- Zr₂Al₃ intermetallic (space group P4/m, no. 83), (110)-oriented surface, 14.0 Å film: GGA-PBEsol surface energy γ 2.26 J/m²
- RbNiBr3 (space group P63/mmc), (10-10) surface, 18.8 Å film: r2SCAN+rVV10 (remark: not the ground state) ionization potential (IP) 5.37 eV
- YCu₃Al₂ intermetallic (space group P6/mmm, no. 191), neutral Yᵢ, 54-atom cell, from the pure elements: GGA-PBEsol defect formation energy 1.15 eV
- YSc₃Cu₄ intermetallic (space group P4/mmm, no. 123), Hf(Sc) (site 1 of 3), 1 in 12: r²SCAN substitution energy E_sub 0.38 eV
- ZrTi3Se8 (space group R-3m), sheet, 2 layers: r2SCAN+D3(BJ) average nearest-neighbor distance 2.570 Å, geometric thickness (center to center of the outermost atoms) 9.374 Å, mean spacing of neighbouring layers 6.276 Å
- CGe₃Si₂ (space group I-4m2, no. 119): LDA bulk modulus B 107 GPa
- CGe₃Si₄ (space group P-4m2, no. 115): rMS-RPBEl density of states within about 0.4 eV of the Fermi energy 0.067 states/eV per atom
- indium aluminum antimonide In₅Al₂Sb₇ (space group Cm, no. 8), Ga(Al) (site 1 of 2), 1 in 6: r2SCAN+D3(BJ) substitution energy E_sub 0.10 eV
- tungsten titanium carbide WTiC₂ (space group Pmm2, no. 25), Zr(Ti), 1 in 8: r2SCAN+SOC density of states within about 0.4 eV of the Fermi energy 0.657 states/eV per atom
- HgS₂SeZn₂ (space group P3m1, no. 156): LDA calculated HOMO-LUMO energy gap ΔEHL 0.000 eV
- CuGa₂MnRh₂Ti₂ (space group P-4m2, no. 115), neutral Rh(Cu), 32-atom cell, from the pure elements: r²SCAN defect formation energy -1.28 eV
- AsCa₂I(11-20) slab (space group R-3m, no. 166), 4.3 Å film: r²SCAN CBM depth below vacuum 2.20 eV
- Y3Sc2InN6 (space group P-3m1), neutral Y vacancy (site 1 of 2), 48-atom cell: LDA (remark: doubtful: the moment doesn't fit the electron count, so bands are partly filled on this k-mesh) total spin moment ms of the cell 0.879 Bohr magnetons, largest local spin magnetic moment μ_spin 0.114 Bohr magnetons
- monoclinic Y2O3 (space group C2/m): GGA-PBEsol atomic volume 13.5 Å³/atom [measured: Y2O3 (Ia-3): volume = 14.89 Å³/atom (diffraction)]
- ordered PdSe₀.₂₅S₁.₇₅ (space group P3m1, no. 156): HSE03 (remark: doubtful: it includes the strain energy of another functional's geometry) enthalpy of mixing ΔH_mix from the P-3m1 end members PdSe₂ and PdS₂ 2.796 meV per atom
- AlSiP3 (space group Pnma), (001) surface, 12.1 Å film: GGA-PBEsol CBM depth below vacuum 4.69 eV